Computed values

Experimentally, ZnO (P63mc) has a volume of 11.90 Å³/atom (293 K, diffraction).
Task: estimate the PET-OMAD-S (machine-learned potential) result for B1 ZnO.
Answer: volume 9.7 Å³/atom

Measurements on AgTcO4 (I41/a) find a volume of 13.84 Å³/atom (100 K, diffraction).
Q: What does DFT (LDA) give for AgTcO4 (I41/a)?
A: The volume is 12.2 Å³/atom.